DFT results

We ran DFT (PBE) on an atomically thin sheet of TiSSe (constrained to the ZrSSe lattice) and found that its computed band gap is 0.31 eV.

When SnCs$_2$GeCl$_6$ (space group P4/mmm) (pressure: 8 GPa) is calculated with DFT-LDA, the computed band gap is 0.00 eV.

When Mg3ZnO4 (space group P3m1) (+3% biaxial strain in the (11-20) plane) is calculated with PBE0, the computed band gap is 4.39 eV.

When an atomically thin sheet of Al$_2$MgS$_4$ is calculated with HSE06@PBE, the computed band gap is 3.18 eV.

We ran GLLB-SC on TiGeO$_4$ (space group Pmmm) (-2% uniaxial strain parallel to [100]) and found that its computed band gap is 3.33 eV.

We ran HSE06@PBE on an atomically thin sheet of MoWS$_4$ (in-plane uniaxial ε = +1.5%, ⊥ shortest lattice translation, other dimensions kept constant) and found that its computed band gap is 2.32 eV.

When Ni5AuSn2 (space group Amm2) is calculated with LAK, the computed band gap is 0.00 eV.

We ran HSE06 hybrid DFT on CuAu-I GaAlAs$_2$ (-3% isotropic strain within the (110) plane) and found that its computed band gap is 1.67 eV.

When CoI$_2$ (space group C2/m) is calculated with optB88-vdW, the computed band gap is 0.00 eV.

Measurements on ZrO2 (P21/c) at ambient pressure find a band gap of 5.5 eV. We ran HSE06@PBE on monoclinic ZrO2 (space group P21/c) (at 12 GPa) and found that its computed band gap is 6.16 eV.

When Zn5SeTe4 (space group Imm2) is calculated with HSE06@PBE, the computed band gap is 1.88 eV.

When Cd4Te3Se (space group P-43m) (-3% biaxial strain in the (111) plane) is calculated with DFT-LDA, the computed band gap is 0.40 eV.

When SrCd2As2 (space group P-3m1) (+2% uniaxial strain along [1-100]) is calculated with r2SCANh, the computed band gap is 1.14 eV.

As measured, unstrained InLiO2 (tetragonal, I41/amd) has a band gap of 4.0 eV (powder, UV-vis diffuse reflectance). We ran GLLB-SC on InLiO$_2$ (space group I4$_1$/amd) (-1.2% isotropic strain within the (001) plane) and found that its computed band gap is 3.73 eV.

When SnBa$_2$O$_4$ (space group I4/mmm) (constrained to the Ba$_2$PbO$_4$ lattice) is calculated with HSE06@PBE, the computed band gap is 3.45 eV.

When NbNaSeS (space group P-6m2) is calculated with DFT (PBEsol), the computed band gap is 0.58 eV.